- ordered Sn0.5Ge0.5SSe, nanosheet: HSE06@PBE calculated energy band gap 0.91 eV
- orthorhombic BiSbO2Te2 [Cmmm], under 1.5 GPa pressure: optB88-vdW N(E) within ~0.2 eV of E_F 0.364 states/eV per atom
- hexagonal carborundum (SiC) [P-6m2]: PBEsol N(E) within ~0.2 eV of E_F 0.283 states/eV per atom, average electron speed at the Fermi level 10.85 10⁵ m/s, ΔE relative to R3m 1235 meV per atom
- 1T-SnSSe: HSE06 calculated energy band gap 1.36 eV [measured: SnSSe (alloy, P-3m1): band gap = 1.59 eV (nanostructure, diffuse reflectance)]
- trigonal Cs2TiWBr6 [P-3m1]: PBE volumetric mass density 4.992 g/cm³, average nearest-neighbor distance 2.869 Å, lattice constant a 8.316 Å, unit cell dimension c 5.427 Å, average distance from the Br site to its 2 nearest neighbors 2.681 Å
- cubic perovskite lanthanum iron oxide: PBE volume per atom 11.7 Å^3/atom [measured: LaFeO3 (Pnma): volume = 12.10 Å³/atom (50 K, diffraction)]
- ordered SnSe0.5Te0.5, nanosheet, +1% equibiaxial in-plane strain: PBEsol (remark: doubtful) directionally averaged hole effective mass (harmonic mean) 0.062 m0
- K2SnGeCl6 [Pm], -0.75% biaxial strain in the (100) plane: r2SCAN maximum first-shell bond length around chlorine 2.562 Å
- ZnFeNiO4 [Imma]: r2SCAN (remark: doubtful: it includes the strain energy of another functional's geometry) enthalpy of formation -1.41 eV/atom
- tetragonal ordered HgSe0.5Te0.5 [P-4m2]: PBEsol volumetric mass density 7.942 g/cm³, average nearest-neighbor distance 2.717 Å, lattice constant a 4.489 Å, unit cell dimension c 6.305 Å, average distance from the Hg site to its 4 nearest neighbors 2.744 Å
- SbSeI [Pnma], +1% uniaxial strain along [100]: PBE+D3(BJ) effective mass of electrons 0.26 m0
- CsCl-type MgPd [Pm-3m]: SevenNet-l3i5 (machine-learned potential) volume per atom 16.2 Å^3/atom [measured: volume = 15.19 Å³/atom (diffraction)]
- L12 PtNi3: r2SCAN magnetization M 0.70 Bohr magnetons per atom [measured: saturation moment per atom = 0.38 μB (Cu3Au type (L1_2), ordered, annealed, ordered; extrapolated to 0 K)]
- trigonal TaNbCN [P3m1], +1% biaxial (0001) strain at constant perpendicular cell length: PBE average nearest-neighbor distance 2.229 Å, minimum first-shell coordination distance d_min of C 2.218 Å, maximum first-shell bond length around carbon 2.223 Å
- chalcopyrite magnesium silicon nitride, under uniaxial strain of +3% in the [110] direction, other dimensions fixed: PBEsol strain energy 8.869 meV per atom, σ (uniaxial, tension positive) 8.939 GPa
- CaLi2ZrS4 [Pc]: PBEsol volume per atom 19.0 Å^3/atom
- cubic trisilicon tetranitride (Si3N4) [Fd-3m], lattice parameters set to Ge3N4 values: PBE static dielectric constant ε_0 18.8 [measured: unstrained Si3N4 (phase not stated): static permittivity = 7 (298 K)]
- monoclinic ordered CdS0.25Se0.75 [Cm]: RPBE (remark: doubtful: it includes the strain energy of another functional's geometry) enthalpy of formation -0.62 eV/atom
- FeZn [Pm-3m]: PET-OMat-S (machine-learned potential) volume per atom 12.7 Å^3/atom
- trigonal InGa2PAs2 [P3m1], -1.2% uniaxial strain parallel to [1-100]: CHGNet 0.3.0 (machine-learned potential) volume per atom 24.3 Å^3/atom
- monoclinic SrLuAl4Ge4 [P2/m]: SevenNet-0 (machine-learned potential) enthalpy of formation -0.38 eV/atom
- chalcopyrite zinc tin antimonide, under 4 GPa pressure: r2SCAN (remark: without LO-TO splitting) ω_max(Γ) 226 cm-1
- tetragonal BaNi2AsSb [I4mm], +1.5% uniaxial strain parallel to [001]: PBEsol mean ε_trans -0.441 %
- InGaAl2N4 [Pm]: PBE directionally averaged hole effective mass (harmonic mean) 0.561 m0
- tetragonal HfSn3Se8 [I-42m]: PBE N(E) within ~0.4 eV of E_F 0.329 states/eV per atom
- Y3InN4 [Cmmm]: CHGNet 0.3.0 (machine-learned potential) bulk elastic modulus 145 GPa
- tetragonal ordered PbHf0.5Zr0.5O3 [I4mm]: MACE-MPA-0+D3(BJ) (machine-learned potential) volume per atom 14.6 Å^3/atom
- orthorhombic Cd2ZnSeTe2 [Imm2]: PBEsol effective mass of electrons 0.06 m0
- PbGe4S5 [I4/mmm]: PBE enthalpy of formation -0.28 eV/atom
- monoclinic ordered Nb0.25Ta0.75P [Pm]: PBEsol N(E) within ~0.2 eV of E_F 0.332 states/eV per atom
- orthorhombic yttrium orthoniobate (YNbO4) [Cmmm], under 12 GPa pressure: revPBE calculated minimum direct energy gap 2.670 eV [measured: YNbO4 (C2/c) at ambient pressure: band gap = 4.4 eV (transmittance)]
- InAlPAs [P3m1], -0.5% biaxial strain in the (0001) plane: PBEsol strain energy 0.583 meV per atom, average in-plane normal stress (+ tensile, − compressive) -0.759 GPa